Calculations on WPtRh (P4/nmm) (on the lattice of WPtCu) with GGA-PBEsol yield a wavenumber of the lowest-lying optical phonon at the Brillouin zone centre (negative if imaginary) of 58.87 1/cm.

Calculations on ScAgO2 (P6_3/mmc, no. 194) (+1% (0001) biaxial strain, out-of-plane dimension fixed) with r²SCAN yield a computed band gap Eg of 2.57 eV. When unstrained ScAgO2 (R-3m) is measured, the optical gap is 3.8 eV (powder, diffuse reflectance).

Calculations on beta-cobalt pyroarsenate (C2/m, no. 12) (at 10 GPa) with PBEsol+U+SOC yield a computed band gap Eg of 2.31 eV.

Calculations on Li6PO5I (F-43m, no. 216) with HLE16 yield an average electron effective mass of 0.62 mₑ.

Calculations on In3Ir2Ag (P4/mmm, no. 123) (keeping the Cd3Ir2Ag lattice) with MS-PBEl yield a density of states within about 0.2 eV of the Fermi energy of 0.534 states/eV per atom.

With WC, we obtain for Cs2CaCd2S4 (C2/m, no. 12) an average electron effective mass of 0.27 mₑ.

With r²SCAN, we obtain for Ta2Mo3C2N3 (P-6m2) a ρ(300 K) of 31.9 μΩ-cm.

Calculations on Ca3Hf3Sb2P4 (P-1) with PET-MAD-S 1.6 (machine-learned potential) yield an E_form of -1.23 eV per atom.

Calculations on La2NbAsO8 (I-4m2, no. 119) with GGA-PBEsol (remark: doubtful) yield a hole effective mass mh* harmonically averaged over directions of 1.797 mₑ.

With PET-OMAD-S (machine-learned potential), we obtain for TaTi2Mo5 (I4/mmm, no. 139) an E_form of -0.10 eV per atom.

Calculations on InYO2 (R-3m) with SevenNet-l3i5 (machine-learned potential) yield a G_Hill of 32.32 GPa, a Hill-averaged Young's modulus of 85.97 GPa, an elastic stiffness coefficient c11 of 119.0 GPa, an elastic stiffness coefficient c12 of 48.55 GPa, an elastic stiffness coefficient c13 of 53.36 GPa and an elastic stiffness coefficient c33 of 250.4 GPa.

With GGA-PBEsol, we obtain for Ta2TiN3 (P6_3/mmc, no. 194) a cell volume per atom of 10.3 Å^3/atom.

With HSE, we obtain for Zn4SSeTe2 (Amm2, no. 38) a computed direct band gap of 1.844 eV and a hole effective mass mh* harmonically averaged over directions of 0.279 mₑ.

Calculations on TlSe-type In0.5Ga0.5Te (at 2 GPa) with MACE-MPA-0 (machine-learned potential) yield a cell volume per atom of 29.3 Å^3/atom.

With GGA-PBEsol, we obtain for LiNaAg2Se2 (P-3m1) (remark: doubtful: the gap is so narrow that the bands may be crossed or inverted) a computed band gap Eg of 0.06 eV.

Calculations on NiAgCu3Al2 (Cm) with HSE yield a computed band gap Eg of 0.00 eV.

With GGA-PBEsol, we obtain for CaLa3Pd2Zn4 (C2, no. 5) a crystal density of 7.072 g/cm^3, an average distance from each atom to its closest neighbor of 2.743 Å, a cell parameter a of 6.799 Å, a b of 9.477 Å, a lattice parameter c of 6.803 Å and a β (conventional cell) of 93.96 deg.

Calculations on K3MgCoBiO6 (C2, no. 5) with HSE (remark: without LO-TO splitting) yield a top zone-centre optical mode of 561 1/cm.

With DFT-LDA, we obtain for In2Ga2BNP4 (Cm, no. 8) (remark: doubtful: it includes the strain energy of another functional's geometry) an E_form of -0.18 eV per atom.

Calculations on NbW2Mo5 (I4/mmm, no. 139) with GGA-PBEsol yield a cell volume per atom of 15.6 Å^3/atom.

Calculations on TiCuAu (I4mm, no. 107) with HSE yield a density of states within about 0.2 eV of the Fermi energy of 0.277 states/eV per atom, a spin polarization ratio near the Fermi energy of 35.58 % and a largest single-site spin moment (m_max) of 0.535 Bohr magnetons.

Calculations on TaVSi2As2 (P4mm) with WC yield a density of states within about 0.2 eV of the Fermi energy of 0.271 states/eV per atom.

With HSE, we obtain for FeNi4Ge3 (P4/mmm, no. 123) a density of states within about 0.2 eV of the Fermi energy of 0.250 states/eV per atom, a spin polarization ratio near the Fermi energy of 3.04 % and a largest single-site spin moment (m_max) of 3.404 Bohr magnetons.

Calculations on NiBi2 (C2/m, no. 12) with vdW-DF2 yield a density of states within about 0.2 eV of the Fermi energy of 0.479 states/eV per atom.